Calculations on epsilon-Mn4N with DFT (r2SCAN) (remark: without LO-TO splitting) yield a highest-frequency Γ mode without LO–TO splitting of 568 cm-1.
With MACE-MPA-0 (machine-learned potential), we obtain for In4BiSb3 [I4mm] (at 1 GPa) (remark: without LO-TO splitting) a highest-frequency Γ mode without LO–TO splitting of 141 cm-1.
With DFT (r2SCAN), we obtain for CoNi3Ag2 [P2/m] (remark: without LO-TO splitting) a highest-frequency Γ mode without LO–TO splitting of 278 cm-1.
With MACE-MPA-0+D3(BJ) (machine-learned potential), we obtain for In2Al3P5 [I-4m2] (at 1 GPa) (remark: without LO-TO splitting) a highest-frequency Γ mode without LO–TO splitting of 447 cm-1.
Calculations on Sr4Cd4SiGe3 [I4mm] with DFT (PBEsol) (remark: without LO-TO splitting) yield a highest-frequency Γ mode without LO–TO splitting of 213 cm-1.
Calculations on ZrNi5As [P4/mmm] with DFT (PBEsol) (remark: without LO-TO splitting) yield a highest-frequency Γ mode without LO–TO splitting of 294 cm-1.
Calculations on Ti3Rh [Fm-3m] with hybrid DFT (HSE06) (remark: not the ground state; without LO-TO splitting) yield a highest-frequency Γ mode without LO–TO splitting of 250 cm-1.
Experiment gives unstrained InSe (P63/mmc) a highest zone-centre phonon of 227 cm⁻¹ (micro-Raman at room temperature). With rVV10, we obtain for β-InSe ([1-100] axis strained uniaxially by -1%) (remark: without LO-TO splitting) a highest-frequency Γ mode without LO–TO splitting of 213 cm-1.
With DFT (r2SCAN), we obtain for Ga5PN3Sb [Imm2] (remark: without LO-TO splitting) a highest-frequency Γ mode without LO–TO splitting of 552 cm-1.
Calculations on LiSrP [P-6m2] (+1.2% (11-20) biaxial strain) with CHGNet 0.3.0 (machine-learned potential) (remark: without LO-TO splitting) yield a highest-frequency Γ mode without LO–TO splitting of 364 cm-1.
With MACE-MPA-0 (machine-learned potential), we obtain for InB3AsBi3 [Amm2] (remark: without LO-TO splitting) a highest-frequency Γ mode without LO–TO splitting of 426 cm-1.
With DFT (r2SCAN), we obtain for Ti3Au [P4/mmm] (remark: without LO-TO splitting) a highest-frequency Γ mode without LO–TO splitting of 272 cm-1.
Calculations on KAgO2 [C2/c] (+1.5% (001) biaxial strain) with DFT (r2SCAN) (remark: without LO-TO splitting) yield a highest-frequency Γ mode without LO–TO splitting of 595 cm-1.
Calculations on Hf2Co [I4/mcm] with DFT (r2SCAN) (remark: without LO-TO splitting) yield a highest-frequency Γ mode without LO–TO splitting of 231 cm-1.
With DFT (r2SCAN), we obtain for InAsO4 [I41/a] (remark: without LO-TO splitting) a highest-frequency Γ mode without LO–TO splitting of 812 cm-1.
Calculations on CsAlSe3 [Cc] (+1.6% equibiaxial strain in (001), other strain components zero) with DFT (r2SCAN) (remark: without LO-TO splitting) yield a highest-frequency Γ mode without LO–TO splitting of 403 cm-1.
With DFT (r2SCAN), we obtain for TiRhPdAg [Pmmm] (remark: without LO-TO splitting) a highest-frequency Γ mode without LO–TO splitting of 234 cm-1.
Calculations on HgZn3SeTe3 [Pmm2] (shear strain of +1.12% between the [100] and [010] directions) with DFT (PBEsol) (remark: without LO-TO splitting) yield a highest-frequency Γ mode without LO–TO splitting of 196 cm-1.
With SevenNet-0 (machine-learned potential), we obtain for Ba2ScBiO6 [R-3] (+1% (0001) biaxial strain) (remark: without LO-TO splitting) a highest-frequency Γ mode without LO–TO splitting of 626 cm-1.
With DFT (r2SCAN), we obtain for MnPtCoNi5 [P4/mmm] (remark: without LO-TO splitting) a highest-frequency Γ mode without LO–TO splitting of 272 cm-1.
Calculations on SrCaPt2Mg [Imm2] (cell parameters taken from SrCaPt2Ga) with PET-MAD-S 1.6 (machine-learned potential) (remark: without LO-TO splitting) yield a highest-frequency Γ mode without LO–TO splitting of 326 cm-1.
With PET-OMAD-S (machine-learned potential), we obtain for SrAuCuGe2 [I-4m2] (remark: without LO-TO splitting) a highest-frequency Γ mode without LO–TO splitting of 212 cm-1.
With SevenNet-l3i5 (machine-learned potential), we obtain for MgLa3O [Pm-3m] (remark: without LO-TO splitting) a highest-frequency Γ mode without LO–TO splitting of 282 cm-1.
With DFT (r2SCAN), we obtain for Sc2GaN3 [Cmcm] (remark: without LO-TO splitting) a highest-frequency Γ mode without LO–TO splitting of 636 cm-1.